Crystal  Symmetry  Functional  Result  experimental value
Li2PtGa  F-43m  r2SCAN meta-GGA  volume per atom 13.6 A^3/atom  volume 13.97 Å³/atom (diffraction)
monoclinic La6C2N  C2/m, monoclinic  r²SCAN+rVV10  bulk modulus (K) 35.5 GPa  -
tetragonal TiTaMnRu  P4mm, tetragonal  r2SCAN meta-GGA  imaginary part of the interband dielectric function at 0.5 eV 44; imaginary part of the interband dielectric function at 0.75 eV 13; imaginary part of the interband dielectric function at 1 eV 13; imaginary part of the interband dielectric function at 1.25 eV 19; imaginary part of the interband dielectric function at 1.5 eV 25; imaginary part of the interband dielectric function at 2 eV 33  -
trigonal LiAg4Cl5  P3m1, trigonal  r²SCAN+rVV10 shifted to the HSE06 gap  ordinary refractive index at 589 nm 1.86; c-axis refractive index at 589 nm 1.96  -
B  Pnnm  r2SCAN meta-GGA  mean Bader charge on boron atoms 0.00 e  -
monoclinic BaLaAuSe3  P21/m, monoclinic  r²SCAN+rVV10 shifted to the HSE06 gap  computed absorption onset relative to the band gap 0.13 eV; threshold energy for direct absorption of 10 per micrometer 3.03 eV; direct absorption coefficient at 589 nm 4.5 per μm; ideal solar conversion efficiency of a 0.5 micron thick PV cell without phonon-assisted absorption 26.1 %  -
TiV3Mo4  P4/mmm  r2SCAN meta-GGA  imaginary part of the interband dielectric function at 3 eV 22; imaginary part of the interband dielectric function at 5 eV 15  -
tetragonal SrScPt  P4/nmm, tetragonal  r2SCAN meta-GGA  ħω_p 2.86 eV; Fermi velocity v_F (rms) 2.99 ×10⁵ m/s; product of resistivity and mean free path 20.0 ×10⁻¹⁶ Ω m²; minimum plasma frequency 1.71 eV; maximum Drude plasma frequency 3.28 eV; resistivity × MFP along the best axis 15.4 ×10⁻¹⁶ Ω m²  -